Calculated properties

compound  symmetry  system  theory  remark  result  expt.
Mg2FeCu7In2  Cmm2  near pair  N12  doubtful: it includes the strain energy of another functional's geometry  interaction energy of the pair (negative for attraction) -0.310 eV  -
bridgmanite (MgSiO3)  -  W substituting for Mg (W_Mg), 1 out of 8  DFT-r2SCAN  -  substitution energy 8.15 eV  -
IrNiSi  F-43m  (110)-oriented surface, 7.7 Å thick layer  BLYP  doubtful: it includes the strain energy of another functional's geometry  surface energy 1.38 J/m²  -
CdIrSn2  Cmcm  -  DFT-r2SCAN  -  lattice constant a 4.106 Å; lattice constant b 9.940 Å; lattice constant c 8.216 Å; density 10.74 g/cm³; mean distance to the nearest neighbour 2.769 Å; mean distance from Sn to its 12 nearest neighbours 3.111 Å  -
YBO2Se  Cmc21  (100) surface, 11.2 Å film  DFT-r2SCAN  -  computed smallest direct gap 3.300 eV  -
IrRhAl4  C2/m  (010)-oriented surface, 7.1 Å thick layer  DFT-r2SCAN  -  density of states within about 0.2 eV of the Fermi level 0.365 states/eV per atom  -
VMoO5  Cm  (010)-oriented surface, 5.6 Å thick layer  DFT-r2SCAN  -  mean distance to the nearest neighbour 1.735 Å; distance between the film's outermost nuclei 5.365 Å; shortest distance between two atoms 1.683 Å  -
LaTlSeTe  R3m  -  DFT-HSE06  -  computed smallest direct gap 2.651 eV; hole mass (harmonic mean over directions) 0.285 m_e  -
ordered CdSe0.6Te0.4  Cm  P substituting for Te (P_Te) (site 1 of 2), 1 out of 6  DFT-HSE06  doubtful: the run may have ended in a false, metastable or unconverged electronic or spin state  computed widest gap near the Fermi level 0.812 eV; net spin moment of the cell 0.000 μB; largest spin moment on one atom 0.063 μB  CdSe0.6Te0.4 (hexagonal, P63mc): band gap = 1.55 eV (film, optical absorption)
CaZn2AlSi  Imm2  (010)-oriented surface, 12.3 Å thick layer  r2SCAN+D3(BJ)  -  work function 3.83 eV  -
In5AlN4As2  P3m1  Cd substituting for In (site 1 of 5), 1 in 15  DFT-HSE06  doubtful: it includes the strain energy of another functional's geometry  substitution energy 0.05 eV  -
scheelite-type SrMoO4  I41/a  -  DFT-HSE06  -  computed widest gap near the Fermi level 5.257 eV; computed gap between filled and empty levels 5.257 eV  -
AgZn4  I4/mmm  (001) surface, 9.6 Å film  DFT-HSE06  -  computed band gap 0.00 eV  -
ordered In0.5Ga0.5S0.75Te0.25  Pm  Hg substituting for In (Hg_In) (6-fold site), 1 out of 8  DFT-r2SCAN  -  lattice constant a 5.195 Å; lattice constant b 3.792 Å; lattice constant c 10.35 Å; mean distance from the doped site to its 6 nearest neighbours 3.052 Å; change in volume per atom 1.195 %  -
Zr2PdAl2  P4/mbm  (100)-oriented surface, 9.7 Å thick layer  HSE12  -  computed band gap 0.00 eV  -
La2Rh2Zn  C2/c  -  DFT-r2SCAN  -  volume 22.0 Å³ per atom  -